Computed values

## La4PS7 in P-4m2
GAM results
density of states N(E) averaged over approximately EF ± 0.4 eV: 0.198 states/eV per atom

## Nb2SSeTe2 in P3m1, (0001) plane strained biaxially by -0.5%
r2SCAN+rVV10 results
density of states N(E) averaged over approximately EF ± 0.4 eV: 0.731 states/eV per atom
energy difference ΔE with respect to the unstrained lattice: 0.598 meV per atom
average in-plane stress (tensile positive): -0.847 GPa

## TaSeS in P-3m1
r2SCAN+rVV10 results
density of states N(E) averaged over approximately EF ± 0.4 eV: 0.478 states/eV per atom

## L12 uranium trialuminide
PBEsol+SOC results
density of states N(E) averaged over approximately EF ± 0.4 eV: 1.436 states/eV per atom
max. atomic spin moment ms: 1.667 μ_B
maximum on-site orbital magnetic moment (absolute value): 1.742 μ_B

## Mo3PtS7Te in Pm
rev-vdW-DF2 results
density of states N(E) averaged over approximately EF ± 0.4 eV: 0.167 states/eV per atom

## La2Pt8NiPd in P6/mmm, -1% biaxial strain in the (10-10) plane
HSE06 results
density of states N(E) averaged over approximately EF ± 0.4 eV: 0.535 states/eV per atom

## LuPdAl in Pnma, -3% uniaxial strain along [001]
PBEsol results
density of states N(E) averaged over approximately EF ± 0.4 eV: 0.472 states/eV per atom
energy difference ΔE with respect to the unstrained lattice: 4.794 meV per atom
axial stress under uniaxial loading (tensile positive): -2.883 GPa

## Mn3NbZn8 in P3m1
vdW-DF2 results
density of states N(E) averaged over approximately EF ± 0.4 eV: 0.618 states/eV per atom
near-EF spin polarization: -41.58 %

## SnSi4C in P3m1, (0001) plane strained biaxially by -3%
r2SCAN+rVV10 results
density of states N(E) averaged over approximately EF ± 0.4 eV: 0.228 states/eV per atom
energy difference ΔE with respect to the unstrained lattice: 15.70 meV per atom
average in-plane stress (tensile positive): -4.965 GPa

## YAu3As2 in C2/m
r²SCAN results
density of states N(E) averaged over approximately EF ± 0.4 eV: 0.184 states/eV per atom

## TaNb3Co4P4 in Pm, under 6 GPa
r²SCAN results
density of states N(E) averaged over approximately EF ± 0.4 eV: 0.658 states/eV per atom

## Ba5Al6 in P-6m2
PBEsol results
density of states N(E) averaged over approximately EF ± 0.4 eV: 0.658 states/eV per atom
Voigt–Reuss–Hill shear modulus: 18.19 GPa
Hill-averaged Young's modulus: 45.45 GPa
c11: 59.76 GPa
c12: 10.13 GPa
c13: 18.10 GPa

## NbRu3O8 in C2/m
BEEF-vdW results
density of states N(E) averaged over approximately EF ± 0.4 eV: 0.758 states/eV per atom

## Ca7Bi3O2 in I4/mmm, (001) in-plane biaxial strain of +2.4%, no out-of-plane cell relaxation
r²SCAN results
density of states N(E) averaged over approximately EF ± 0.4 eV: 0.421 states/eV per atom
energy difference ΔE with respect to the unstrained lattice: 10.47 meV per atom
average in-plane stress (tensile positive): 2.580 GPa

## SrAcFeO4 in I4mm, parallel spin alignment
PBEsol results
density of states N(E) averaged over approximately EF ± 0.4 eV: 0.352 states/eV per atom
near-EF spin polarization: -40.41 %
max. atomic spin moment ms: 2.962 μ_B

## Au3AlSbBi in P21/m
PBEsol results
density of states N(E) averaged over approximately EF ± 0.4 eV: 0.376 states/eV per atom

## Sc6GeTe3Se2 in C2/m
HISS results
density of states N(E) averaged over approximately EF ± 0.4 eV: 0.379 states/eV per atom

## Co8InSiAl6 in Fmmm, spin polarisation off
PBEsol results
density of states N(E) averaged over approximately EF ± 0.4 eV: 0.600 states/eV per atom
energy relative to the ferromagnetically initialized state: 1.48 meV per Co atom

## WCr2PtC in P4/mmm
r2SCAN+rVV10 results
density of states N(E) averaged over approximately EF ± 0.4 eV: 0.671 states/eV per atom
max. atomic spin moment ms: 1.833 μ_B

## Mg2Cu3ZnS6 in P2/m
r2SCAN+D3(BJ) results
density of states N(E) averaged over approximately EF ± 0.4 eV: 0.343 states/eV per atom

## V2MoSe6 in P-1
BEEF-vdW results
density of states N(E) averaged over approximately EF ± 0.4 eV: 0.516 states/eV per atom

## Ca2CuFeO3Se in P4/nmm
PBEsol results
density of states N(E) averaged over approximately EF ± 0.4 eV: 0.384 states/eV per atom
near-EF spin polarization: -59.70 %
max. atomic spin moment ms: 3.378 μ_B
measured: Ca2CuFeO3Se (P-42m): ordered moment 4.02 μB (for Fe, 8 K, neutron powder diffraction)

## Ta2Sn3Se10 in P-3m1
rev-vdW-DF2 results
density of states N(E) averaged over approximately EF ± 0.4 eV: 0.306 states/eV per atom

## U4Te3O4 in I4/mmm, +4.5% uniaxial strain along [001]
optPBE-vdW results
remark: doubtful
density of states N(E) averaged over approximately EF ± 0.4 eV: 1.693 states/eV per atom
near-EF spin polarization: 95.04 %

## SnGeSi7C3 in Cm
MGGAC results
density of states N(E) averaged over approximately EF ± 0.4 eV: 0.143 states/eV per atom

## PtNi3S6 in R-3, R-3 ordering, 12% unlike pairs
HSE03 results
density of states N(E) averaged over approximately EF ± 0.4 eV: 0.470 states/eV per atom

## Nb2Hf2S7Te in Pm
TASK results
density of states N(E) averaged over approximately EF ± 0.4 eV: 0.526 states/eV per atom

## Y2NiPdAs2 in Pmc2_1
TPSS results
density of states N(E) averaged over approximately EF ± 0.4 eV: 0.432 states/eV per atom

## PtFe15 in Pm-3m, +1% uniaxial strain along [001]
r²SCAN results
density of states N(E) averaged over approximately EF ± 0.4 eV: 0.608 states/eV per atom
near-EF spin polarization: -44.14 %
max. atomic spin moment ms: 2.707 μ_B

## ZnHgAs2P2 in C2, C2 ordering, 50% unlike pairs
SCAN+rVV10 results
density of states N(E) averaged over approximately EF ± 0.4 eV: 0.069 states/eV per atom

## tungsten dioxide in Pbcn
vdW-DF results
density of states N(E) averaged over approximately EF ± 0.4 eV: 0.333 states/eV per atom

## MoAu5 in P2/m, (001) plane strained biaxially by -0.8%
HSE06 results
density of states N(E) averaged over approximately EF ± 0.4 eV: 0.328 states/eV per atom
max. atomic spin moment ms: 2.741 μ_B